Calculated properties

the learned potential PET-MAD, at its own relaxed structure and not DFT's gives TaSiSe in P4/nmm an equilibrium volume predicted by a machine-learned interatomic potential of 18.52 A^3/atom, a ML-potential energy of formation for structures optimised with the same potential of -0.671 eV per atom and a formation energy with respect to competing phases, with relaxations and energies from the same ML interatomic potential of 25 meV/atom.

the learned potential PET-MAD, at its own relaxed structure and not DFT's gives tetragonal AcMg$_2$Pd$_2$ in I4/mmm an equilibrium volume predicted by a machine-learned interatomic potential of 22.58 A^3/atom, a ML-potential energy of formation for structures optimised with the same potential of -0.661 eV per atom and a formation energy with respect to competing phases, with relaxations and energies from the same ML interatomic potential of 18 meV/atom.

the learned potential PET-MAD, at its own relaxed structure and not DFT's predicts that RhSiTe in P-3m1 has an equilibrium volume predicted by a machine-learned interatomic potential of 20.69 A^3/atom, a ML-potential energy of formation for structures optimised with the same potential of -0.230 eV per atom and a formation energy with respect to competing phases, with relaxations and energies from the same ML interatomic potential of 355 meV/atom.

Experiment gives Hf2CuSb3 (P-4m2) a volume of 22.03 Å³/atom (diffraction). the learned potential PET-MAD, at its own relaxed structure and not DFT's gives tetragonal Hf$_2$CuSb$_3$ in P$\bar{4}$m2 an equilibrium volume predicted by a machine-learned interatomic potential of 21.83 A^3/atom, a ML-potential energy of formation for structures optimised with the same potential of -0.384 eV per atom and a formation energy with respect to competing phases, with relaxations and energies from the same ML interatomic potential of 59 meV/atom.